{"formula": "N3Nb2Zr", "sg": "I4/mmm", "xc": "GGA-PBE", "length of lattice vector a [Å]": 3.166, "c-axis lattice parameter [Å]": 13.50, "ρ_calc [g/cc]": 7.827, "mean distance to the closest neighbouring atom [Å]": 2.195}
{"formula": "ordered CoGe0.25Si0.75", "sg": "R3", "case": "under 12 GPa", "xc": "r²SCAN", "length of lattice vector a [Å]": 6.157, "c-axis lattice parameter [Å]": 7.595, "ρ_calc [g/cc]": 7.843, "mean distance to the closest neighbouring atom [Å]": 2.283, "distance from cobalt to the closest atom in its first coordination shell [Å]": 2.272, "longest Co bond length in the first coordination shell [Å]": 2.716}
{"formula": "Bi2FeLaO6", "sg": "R3", "case": "under 20 GPa", "xc": "r²SCAN", "length of lattice vector a [Å]": 5.808, "c-axis lattice parameter [Å]": 13.10, "ρ_calc [g/cc]": 9.224, "mean distance to the closest neighbouring atom [Å]": 2.070, "distance from iron to the closest atom in its first coordination shell [Å]": 1.950, "longest Fe bond length in the first coordination shell [Å]": 2.059}
{"formula": "K2Sn2Se5", "sg": "C2/c", "case": "+1% biaxial strain in the (010) plane", "xc": "GGA-PBEsol", "length of lattice vector a [Å]": 11.66, "b-axis lattice constant [Å]": 8.102, "c-axis lattice parameter [Å]": 12.00, "ρ_calc [g/cc]": 4.370, "mean distance to the closest neighbouring atom [Å]": 2.729, "distance from potassium to the closest atom in its first coordination shell [Å]": 3.272}
{"formula": "Br2Sn", "sg": "Pnma", "case": "biaxially strained by -3.6% in the (001) plane", "xc": "rev-vdW-DF2", "length of lattice vector a [Å]": 8.162, "b-axis lattice constant [Å]": 4.048, "c-axis lattice parameter [Å]": 11.00, "ρ_calc [g/cc]": 5.090, "mean distance to the closest neighbouring atom [Å]": 2.885, "distance from bromine to the closest atom in its first coordination shell [Å]": 2.861, "experimental value": "Br2Sn (Pnma): a = 8.394, b = 4.237, c = 10.525 Å (X-ray powder diffraction, on the paper's own axes); unstrained Br2Sn (Pnma): density = 4.92 g/cm³"}
{"formula": "BiCuO2", "sg": "Immm", "case": "biaxially strained by -0.75% in the (010) plane", "xc": "r²SCAN", "length of lattice vector a [Å]": 3.961, "b-axis lattice constant [Å]": 5.943, "c-axis lattice parameter [Å]": 11.11, "ρ_calc [g/cc]": 7.734, "mean distance to the closest neighbouring atom [Å]": 1.911, "distance from oxygen to the closest atom in its first coordination shell [Å]": 1.817}
{"formula": "ordered Hf0.5Zr0.25Ti0.25S2", "sg": "P-42m", "case": "under 2.5 GPa", "xc": "LDA", "length of lattice vector a [Å]": 6.040, "c-axis lattice parameter [Å]": 6.093, "ρ_calc [g/cc]": 5.622, "mean distance to the closest neighbouring atom [Å]": 2.419, "distance from zirconium to the closest atom in its first coordination shell [Å]": 2.545, "longest Zr bond length in the first coordination shell [Å]": 2.721}
{"formula": "IrPtSi2", "sg": "Pmc21", "xc": "GGA-PBEsol", "length of lattice vector a [Å]": 3.544, "b-axis lattice constant [Å]": 6.020, "c-axis lattice parameter [Å]": 5.437, "ρ_calc [g/cc]": 12.70, "mean distance to the closest neighbouring atom [Å]": 2.408, "distance from silicon to the closest atom in its first coordination shell [Å]": 2.398}